GGA-PBEsol predicts that Zr2Ni (I4/mcm) has a volume of 17.7 Å³/atom. When it is measured, the volume is 18.32 Å³/atom (diffraction).